{"formula": "Zn4Se3S", "sg": "Pm-3m", "xc": "LDA", "density of states within about 0.2 eV of the Fermi level [states/eV per atom]": 0.287}
{"formula": "CuPt-ordered InGaP2", "sg": "R3m", "case": "-1% biaxial strain in the (0001) plane", "xc": "PBE", "volume [Å³/atom]": 23.3}
{"formula": "Ru3Ir5", "sg": "Amm2", "case": "+2.4% biaxial strain in the (001) plane, other dimensions held", "xc": "PBEsol", "energy relative to the unstrained cell [meV/atom]": 40.69, "mean in-plane stress, positive in tension [GPa]": 18.71}
{"formula": "Sn3Mg4SiAs8", "sg": "P3m1", "xc": "PBE", "remark": "without LO-TO splitting", "top optical phonon [cm-1]": 403}
{"formula": "TaW3Ag intermetallic", "sg": "Cm", "case": "+2% uniaxial strain along [001], other dimensions held", "xc": "r2SCAN", "remark": "doubtful: the average over energy may be far from the value at the Fermi level itself, and can even change the other way", "density of states within about 0.2 eV of the Fermi level [states/eV per atom]": 0.629}
{"formula": "SrCu2Ga", "sg": "R-3m", "xc": "PBEsol", "volume [Å³/atom]": 20.5, "experiment": "volume = 20.96 Å³/atom (diffraction)"}
{"formula": "RuPd3 intermetallic", "sg": "P-6m2", "case": "at 2 GPa", "xc": "optB88-vdW", "density of states at the Fermi level [states/eV per atom]": 1.504}
{"formula": "FePtNi", "sg": "P3m1", "xc": "EAM (force field)", "volume [Å³/atom]": 12.1}
{"formula": "ZrWC2", "sg": "P-6m2", "xc": "PBEsol", "lattice constant a [Å]": 3.038, "lattice constant c [Å]": 5.783, "density [g/cm³]": 10.74, "mean distance to the nearest neighbour [Å]": 2.233, "shortest distance from Zr to its first shell of neighbours [Å]": 2.360, "longest distance from Zr to its first shell of neighbours [Å]": 2.360}
{"formula": "awaruite (Ni3Fe)", "case": "+2% biaxial strain in the (001) plane", "xc": "LDA", "net moment [μB/atom]": 1.16, "experiment": "unstrained Fe0.25Ni0.75 (Pm-3m): saturation moment per atom = 1.22 μB (single crystal, 300 K, atomically ordered, volume magnetization)"}
{"formula": "scandium indium nitride (ScInN2)", "sg": "P3m1", "xc": "HSEsol", "remark": "doubtful: it includes the strain energy of another functional's geometry", "energy relative to the P-3m1 order [meV/atom]": 7.227}
{"formula": "Ni3AuCu2Sn2 intermetallic", "sg": "Pm", "case": "+2.4% biaxial strain in the (001) plane", "xc": "r2SCAN", "volume [Å³/atom]": 14.3}